- Sr<sub>3</sub>AsClBr<sub>2</sub> in P4/mmm: r2SCAN+rVV10 calculated band gap 1.83 eV
- Nb<sub>3</sub>Co<sub>2</sub>Al<sub>3</sub> in P-62m: optB88-vdW calculated band gap 0.00 eV
- Sc<sub>2</sub>FeAl<sub>4</sub>Ga<sub>2</sub> in I4/mmm, in the unit cell of Sc<sub>2</sub>FeAl<sub>4</sub>Si<sub>2</sub>: HSEsol calculated band gap 0.00 eV
- NiO in R-3m: PBEsol+SOC calculated band gap 0.69 eV [experimental value: band gap 3.5 eV (4 K, optical reflectivity)]